First-principles data

Zn3GaCu2 (No. 115); GAM; theoretical E_gap: 0.00 eV
RbYSeTe (R3m); mTASK; conduction-band effective mass: 0.62 m0
CsLiCdTe2 (I-4m2); r2SCAN; average volume per atom: 34.5 Å³ per atom
CaBr2 (R-3m); PBEsol+D3(BJ); average volume per atom: 29.8 Å³ per atom; vs experiment: CaBr2 (Pnnm): volume = 32.74 Å³/atom (diffraction)
MoTaN2 (No. 25); HSE06 (remark: without LO-TO splitting); maximum zone-center phonon frequency (no LO-TO splitting): 627 1/cm
AgCdSeF (P4/nmm); HSE06; theoretical E_gap: 0.00 eV
ZnCaBr2 (No. 166); PET-OMat-S (machine-learned potential); average volume per atom: 40.5 Å³ per atom
calcium tin oxide (No. 63), uniaxial strain ∥ [100]: -2%; rigid-ion Morse (force field); strain energy: 4.859 meV per atom; tension-positive uniaxial stress: -6.447 GPa
Cu5Ag (No. 123); PBEsol; compression modulus: 156 GPa
TaSi (No. 63); r2SCAN; density ρ: 11.47 g/cm^3; average nearest-neighbor distance: 2.483 Å; a: 3.470 Å; unit cell dimension b: 9.268 Å; cell length c: 3.762 Å; average of the 7 shortest interatomic distances from the Ta site: 2.637 Å
Ga4InNAs4 (No. 160); LAK (remark: doubtful: it includes the strain energy of another functional's geometry); ΔHf: -0.36 eV/atom
TlRbCs2Cl4 (No. 139), uniaxial strain ∥ [001]: +2%; HSE06; lowest zone-center optical phonon frequency (negative if imaginary): -48.62 1/cm